With DFT (LDA), we obtain for HfZr3Se8 (hafnium zirconium selenide) in P-3m1, No. 164 (+1.5% isotropic strain within the (0001) plane) a volume of 24.0 A^3/atom.
With PET-OMat-S (machine-learned potential), we obtain for Co in Im-3m a volume of 11.0 A^3/atom. When Co (Fm-3m) is measured, the volume is 11.17 Å³/atom (diffraction).
Calculations on hexagonal chromium disilicide (at a pressure of 4.5 GPa) with DFT-PBE yield a volume of 11.6 A^3/atom. Experimentally, CrSi2 (P6422) at ambient pressure has a volume of 12.02 Å³/atom (diffraction).
Calculations on Bi2Sb4Se2Te7 in C2/m, No. 12 (uniaxial strain ε = +0.8% along [010]) with PET-MAD-S 1.6+D3(BJ) (machine-learned potential) yield a volume of 32.4 A^3/atom.
With DFT (LDA), we obtain for GeSi3O8 in C2/m, No. 12 (+2.25% isotropic strain within the (010) plane) a volume of 8.3 A^3/atom.
With DFT-PBEsol, we obtain for W3MoSi8 (tungsten molybdenum silicide) in P2/m, No. 10 a volume of 13.4 A^3/atom.
Calculations on Pb2ZrSnO6 (lead zirconium tin oxide) in P4mm, No. 99 with SevenNet-0 (machine-learned potential) yield a volume of 14.7 A^3/atom.
With DFT (r2SCAN), we obtain for TaNbC2 (tantalum niobium carbide) in R-3m, No. 166 (at a pressure of 3 GPa) a volume of 11.1 A^3/atom.
Calculations on phenacite-type trigermanium tetranitride (uniaxial strain ε = +0.5% along [1-100]) with DFT-PBEsol yield a volume of 12.4 A^3/atom.
Calculations on trigonal strontium digermanide with DFT-PBE yield a volume of 26.1 A^3/atom. Experiment gives SrGe2 (P-3m1) a volume of 25.11 Å³/atom (diffraction).
Calculations on intermetallic AlCu in Fd-3m, No. 227 with EAM (force field) yield a volume of 14.4 A^3/atom. In the lab, AlCu (C2/m) shows a volume of 14.03 Å³/atom (diffraction).
Calculations on SiSn in P3m1, No. 156 with GFN1-xTB (tight binding) yield a volume of 27.2 A^3/atom.
With RPBE+D3, we obtain for simple cubic elemental tin a volume of 29.2 A^3/atom. When Sn (I41/amd) is measured, the volume is 27.06 Å³/atom (298 K, diffraction).
With DFT-PBEsol, we obtain for Ba2ZrSnSe6 in P4/mmm a volume of 28.8 A^3/atom.
With DFT-PBEsol, we obtain for Ni3PtSi4 (nickel platinum silicide) in Pm, No. 6 a volume of 12.6 A^3/atom.
With PET-MAD-S 1.6 (machine-learned potential), we obtain for Sr2Hf2O5Te in I422, No. 97 (at a pressure of 4 GPa) a volume of 16.0 A^3/atom.
Calculations on intermetallic TiNb3Cu6Al2 in P-3m1, No. 164 with DFT (r2SCAN) yield a volume of 14.2 A^3/atom.
With DFT-PBEsol, we obtain for wurtzite zinc monosulfide in P63mc, No. 186 a volume of 19.2 A^3/atom. When it is measured, the volume is 19.81 Å³/atom (diffraction).
With SevenNet-0 (machine-learned potential), we obtain for Ba4Sn3PbO12 (barium tin lead oxide) in Im-3m, No. 229 a volume of 15.1 A^3/atom.
With PBE+D3(BJ), we obtain for AlBP2 in P-6m2 a volume of 14.5 A^3/atom.
With DFT (LDA), we obtain for CoP6Te2 in P-62m, No. 189 a volume of 18.9 A^3/atom.
With DFT-PBEsol, we obtain for intermetallic Ni2CuSn in Ama2, No. 40 a volume of 12.8 A^3/atom. Measurements on Ni2CuSn (Fm-3m) find a volume of 13.05 Å³/atom (diffraction).
With AM05, we obtain for zinc-blende GaN in F-43m a volume of 11.5 A^3/atom. When GaN (P63mc) is measured, the volume is 11.52 Å³/atom (diffraction).
With rVV10, we obtain for MoSn3Se8 (molybdenum tin selenide) in P-3m1, No. 164 a volume of 25.6 A^3/atom.